Calculated properties

LDA run on β-ZrSi (Cmcm), +2.4% uniaxial strain along [010] finished: density of states within about 0.2 eV of the Fermi energy = 0.297 states/eV per atom, Fermi velocity averaged over the Fermi surface = 4.982 10⁵ m/s
rMS-RPBEl run on CdZnGe2Bi4 (I-4, #82), -3% equibiaxial strain in (001) finished: density of states within about 0.2 eV of the Fermi energy = 0.133 states/eV per atom
LDA (VWN) run on PdPtAgHf (Pmmm, #47) finished: density of states within about 0.2 eV of the Fermi energy = 0.822 states/eV per atom, Fermi velocity averaged over the Fermi surface = 3.285 10⁵ m/s
r2SCAN run on Rh2PtCu3 (Amm2), +2.25% shear strain between [100] and [010] finished: density of states within about 0.2 eV of the Fermi energy = 1.083 states/eV per atom, E_strain = 2.037 meV/atom, shear stress = 2.243 GPa
SG4 run on Ni2YCa (P4/mmm, #123) finished: density of states within about 0.2 eV of the Fermi energy = 0.567 states/eV per atom, Fermi velocity averaged over the Fermi surface = 4.763 10⁵ m/s
r²SCAN+SOC run on RhPt3Ca2 (R-3m, #166) finished: density of states within about 0.2 eV of the Fermi energy = 0.369 states/eV per atom
HSE06 run on Ni2Si (Fm-3m, #225) finished: density of states within about 0.2 eV of the Fermi energy = 0.535 states/eV per atom, Fermi velocity averaged over the Fermi surface = 5.070 10⁵ m/s
optPBE-vdW run on SnSi4Ge2C (Pm, #6), -1% equibiaxial strain in (001) finished: density of states within about 0.2 eV of the Fermi energy = 0.132 states/eV per atom, E_strain = 2.231 meV/atom, average in-plane stress (σxx + σyy)/2 (tensile > 0) = -1.624 GPa
AM05+SOC run on B19 AuTi (Pmma, #51), -3% equibiaxial strain in (100) finished: density of states within about 0.2 eV of the Fermi energy = 1.130 states/eV per atom, max. atomic spin moment ms = 0.320 μB, maximum on-site orbital magnetic moment (absolute value) = 0.005 μB; vs measured: AuTi (Pmma): ordered moment = 0.15 μB (for Ti, at 2 K, by neutron diffraction, on a polycrystal)
r2SCAN run on CuCo2Mg3 (Cmmm, #65) finished: density of states within about 0.2 eV of the Fermi energy = 0.423 states/eV per atom
LDA (VWN) run on CuCo3Nb2 (R-3m, #166) finished: density of states within about 0.2 eV of the Fermi energy = 1.346 states/eV per atom
r²SCAN-L run on NiRu5 (P4/mmm, #123) finished: density of states within about 0.2 eV of the Fermi energy = 1.275 states/eV per atom
r²SCAN+D3(BJ)-ATM run on AlZn2 (Cmmm, #65) finished: density of states within about 0.2 eV of the Fermi energy = 0.270 states/eV per atom
HISS run on Sc3S2 (R-3m, #166), +1.2% [0001] uniaxial strain finished: density of states within about 0.2 eV of the Fermi energy = 0.521 states/eV per atom
HSE12s run on Ag2La2O5 (C2/m, #12), external pressure of 4 GPa finished: density of states within about 0.2 eV of the Fermi energy = 0.191 states/eV per atom
HSE06 run on Y4C2SbP (P-6m2, #187), lattice fixed to that of Sc4C2SbP finished: density of states within about 0.2 eV of the Fermi energy = 0.255 states/eV per atom